{"compound": "L12 TaCo3", "system": "+1.5% uniaxial strain along [111]", "method": "EAM (force field)", "volume [Å³/atom]": 12, "experimental value": "unstrained TaCo3 (Pm-3m): volume = 12.36 Å³/atom (diffraction)"}
{"compound": "Co2P", "space_group": "I4/mmm", "method": "PBEsol", "remark": "doubtful", "density of states within about 0.4 eV of the Fermi level [states/eV per atom]": 0.699}